We ran PBE on WC-type NbN (space group P-6m2) (+1% biaxial strain in the (0001) plane, other dimensions held) (remark: without LO-TO splitting) and found that its highest-frequency Γ mode without LO–TO splitting is 503 cm⁻¹.

When cubic La2TiNiS6 (space group Fm-3m, cubic) is calculated with SevenNet-l3i5 (machine-learned potential), the softest optical mode frequency at q = 0 (negative if unstable) is -148.7 cm⁻¹.

When hexagonal ordered MoSe0.5Te1.5 (space group P-6m2, hexagonal) (ordering with P3m1 symmetry, 15% of pairs unlike) is calculated with rev-vdW-DF2, the formation energy from the elements is -0.31 eV per atom.

We ran PBEsol on rhombohedral InBN2 (space group R3m, rhombohedral) (at 2.5 gigapascals) and found that its length of lattice vector a is 3.026 Å, its c lattice constant is 15.47 Å, its theoretical density is 6.240 g/cm^3, its average nearest-neighbor distance ⟨d_NN⟩ is 1.693 Å, its shortest N–neighbor distance in the first coordination shell is 1.448 Å and its longest N bond length in the first coordination shell is 1.822 Å.

We ran PBEsol on cubic IrCo3 (space group Pm-3m, cubic) (in the unit cell of TiCo3) (remark: doubtful) and found that its mean density of states in a window of roughly ±0.2 eV centred on E_F is 1.516 states/eV per atom and its DOS spin polarization near E_F is -6.47 %.

We ran r2SCAN on rock-salt VN (space group Fm-3m, cubic) and found that its V/N is 8.7 A^3/atom. In the lab, VN (Fm-3m) shows a volume of 8.79 Å³/atom (diffraction).

When monoclinic Na3WN3 (space group Cc, monoclinic) (biaxially strained by +1% in the (010) plane) is calculated with r2SCAN, the conduction-band effective mass is 0.76 mₑ.

We ran PBE on Mg3CTe (space group Pm-3m) and found that its V/N is 18.2 A^3/atom.

When 2H-WSSe (strained +3.6% in shear between [0001] and [11-20]) is calculated with GFN1-xTB (tight binding), the strain energy is 1.041 meV atom⁻¹ and the τ is 0.491 GPa.

When rhombohedral LaYCF (space group R3m, rhombohedral) is calculated with PBEsol, the D(E_F) is 0.390 states/eV per atom and the avg. Fermi velocity v_F is 4.917 10⁵ m/s.

We ran MACE-MPA-0 (machine-learned potential) on cubic Pb3NP (space group Pm-3m, cubic) (remark: doubtful: the cell is unstable against strain in DFT) and found that its compression modulus is 47 GPa.

When pyrite-type SnO2 (at 8 gigapascals) is calculated with PBE, the V/N is 11.0 A^3/atom. When SnO2 (P42/mnm) at ambient pressure is measured, the volume is 11.91 Å³/atom (diffraction).